Simulation summary

sellaite (F2Mg); HSE06+D3(BJ); calculated minimum direct energy gap 9.332 eV [lab value: band gap = 12.0 eV]
Cd2HgS2Se (P3m1), (11-20) surface, 4.3 Å film; HSE06@PBE; calculated minimum direct energy gap 2.523 eV
phenacite-type Ge3N4(0001), 6.2 Å thick; HSE06@PBE; calculated minimum direct energy gap 2.404 eV
MgZnO2 (P3m1), (11-20) surface, 9.9 Å film; TPSS; calculated minimum direct energy gap 2.152 eV [lab value: MgZnO2 (alloy, P63mc): band gap = 4.5 eV (film)]
2H-Te2W, two-dimensional structure, thickness of 4 layers; HSE06@PBE (remark: doubtful: the step to a band edge, which was taken from another method's bands, may not hold here); calculated minimum direct energy gap 1.467 eV
NaBiSSe (R3m), (11-20) surface, 6.1 Å film; r²SCAN+D4; calculated minimum direct energy gap 0.907 eV
4H-CSi(10-10), slab thickness 8.0 Å, H-passivated; MS2; calculated minimum direct energy gap 3.118 eV [lab value: bulk CSi (3C, F-43m): smallest direct gap = 6.0 eV (298 K)]
InGaAlAs3 (Imm2), (010) surface, 8.3 Å film; GGA-PBE; calculated minimum direct energy gap 1.125 eV
ordered Si0.5Ge0.5 (Pmma); HSEsol; calculated minimum direct energy gap 1.110 eV
SnGeSe4 (C2/m), sheet, 2 layers; optB86b-vdW (remark: doubtful: the gap is so narrow that the bands may be crossed or inverted); calculated minimum direct energy gap 0.269 eV
ordered Sn0.5Si0.5O2(0 1 0) (Cmmm), 16.1 Å thick; LAK; calculated minimum direct energy gap 2.431 eV
LuO3Sc, (001) slab, about 12 Å thick, orientation given in the ordered crystal's axes, with sulfur in place of the outermost oxygen; GGA-PBE; calculated minimum direct energy gap 1.687 eV
ordered PbS0.5Se0.5(1 1 0) (P4/mmm), 6.0 Å thick; HSEsol; calculated minimum direct energy gap 1.809 eV [lab value: bulk PbS0.5Se0.5 (alloy, Fm-3m): band gap = 0.33 eV (300 K)]
orthorhombic GeS (Pnma), two-dimensional structure, layer count 1; HSE06@PBE; calculated minimum direct energy gap 2.437 eV [lab value: bulk GeS (Pnma): smallest direct gap = 1.6 eV (single crystal, room-temperature absorption)]
PbSSnTe(11-20) (R3m), 8.6 Å thick; HSE; calculated minimum direct energy gap 1.424 eV
ordered Cs0.5K0.5Br(11-20) (R-3m), 9.9 Å thick; HSE; calculated minimum direct energy gap 4.806 eV